Calculated properties

| Crystal | Space group | Case | Functional | Result | experiment |
|---|---|---|---|---|---|
| IrRh3 | #123 | - | DFT-r2SCAN | main component Vzz of the EFG tensor at Ir 0.81 ×10²¹ V/m²; asymmetry parameter η of the Ir EFG tensor 0.00; magnitude of the Ir quadrupole coupling constant 15.9 MHz; highest zero-field quadrupole resonance frequency of the Ir nuclei 7.96 MHz | - |
| CrFe | #129 | - | r2SCAN + spin-orbit coupling | mL(Cr) with the spin axis along [−0.02 0 1] -0.008 μ_B; mL(Fe) with the spin axis along [−0.02 0 1] 0.057 μ_B; mL(Cr) with the spin axis along [1 0 0.01] -0.012 μ_B; mL(Fe) with the spin axis along [1 0 0.01] 0.054 μ_B | - |
| Ag2WO4 | Pnn2 | on the r2SCAN structure | G₀W₀@HSE06 | theoretical band gap Eg 3.73 eV | optical gap 3.22 eV (at an unstated temperature, on a commercial sample) |
| Co2Fe3Y | #191 | - | r2SCAN + spin-orbit coupling | Y orbital moment for magnetization along the c axis -0.032 μ_B; Fe orbital moment for magnetization along the c axis 0.044 μ_B; μ_orb of Y (spins ∥ a) -0.011 μ_B; μ_orb of Fe (spins ∥ a) 0.053 μ_B | - |
| BIr2Mg2 | #65 | 193Ir Mössbauer parameters | DFT-r2SCAN | ΔEQ(Ir) 3.78 mm/s; main component Vzz of the EFG tensor at Ir 22.4 ×10²¹ V/m²; asymmetry parameter η of the Ir EFG tensor 0.78 | - |
| Ca2Ir2In3 | C2/m | - | DFT-r2SCAN | main component Vzz of the EFG tensor at Ir -20.7 ×10²¹ V/m²; asymmetry parameter η of the Ir EFG tensor 0.74 | - |
| F7GdNa3 | #1 | - | DFT-r2SCAN | electron effective mass 4.00 m₀ | - |
| AlF6H6KO2 | #205 | T = 300 K | DFT-r2SCAN | percentage of the inverse lifetime of heat-carrying phonons due to four-phonon collisions 11 | - |